Task: estimate the r2SCAN+rVV10 result for BaFeS₂O₈ (No. 164) (-1.5% [0001] uniaxial strain).
Answer: magnetic moment 0.33 μ_B/atom

Task: estimate the DFT-PBEsol result for Mn₂Co₂Ni₅ (No. 12).
Answer: magnetic moment 1.24 μ_B/atom

Task: estimate the HISS result for CoCuAuNi₂ (No. 99) ((001) biaxial strain, ε_∥ = +1.6%, ε_⊥ = 0).
Answer: magnetic moment 0.75 μ_B/atom

Q: What does DFT-r2SCAN give for MnIr3Al2 (P-3m1) (at 15 GPa)?
A: The magnetic moment is 0.69 μ_B/atom.

Q: What does r2SCAN+rVV10 give for CrFCl₂ (No. 71) (+2% isotropic strain within the (001) plane)?
A: The magnetic moment is 0.75 μ_B/atom.

Task: estimate the DFT-r2SCAN result for BaTi₂AlO₆ (No. 8) (+2% [001] uniaxial strain).
Answer: magnetic moment 0.10 μ_B/atom

Task: estimate the DFT-r2SCAN result for VPt3 (I4/mmm) (on the lattice of VAg3).
Answer: magnetic moment 0.32 μ_B/atom
Measurements on unstrained VPt3 (I4/mmm) find a saturation moment per atom of 0.025 μB (4.2 K, high-field magnetization to 150 kOe).

Q: What does DFT-PBEsol give for Hf₂MnCo₃ (No. 166)?
A: The magnetic moment is 0.42 μ_B/atom.

Task: estimate the PBEsol+SOC result for KMnAs (No. 129) (pressure: 4.5 GPa).
Answer: magnetic moment 0.47 μ_B/atom

Q: What does DFT-r2SCAN give for MoMnIrGe (No. 216) (-1% [001] uniaxial strain) (remark: doubtful)?
A: The magnetic moment is 0.52 μ_B/atom.

Q: What does DFT (LDA) give for V3S2Se4 (P3m1)?
A: The magnetic moment is 0.21 μ_B/atom.

Task: estimate the PBEsol+SOC result for Rb₄IrS₄ (No. 12) (cell parameters taken from Cs₄IrS₄).
Answer: magnetic moment 0.31 μ_B/atom

Q: What does HSE03 give for Co₄AgRu₅ (No. 123) (cell parameters taken from Co₄AgAl₅)?
A: The magnetic moment is 1.87 μ_B/atom.

Task: estimate the r2SCAN-L result for Fe₄Rh (No. 87).
Answer: magnetic moment 2.30 μ_B/atom
In the lab, Fe0.8Rh0.2 (alloy) shows a saturation moment per atom of 2.42 μB.

Q: What does DFT-HSE06 give for AgMnS2 (P63/mmc) (on the lattice of AgNiS2)?
A: The magnetic moment is 0.50 μ_B/atom.

Q: What does vdW-DF2 give for Ni₃O₈ (No. 148)?
A: The magnetic moment is 0.36 μ_B/atom.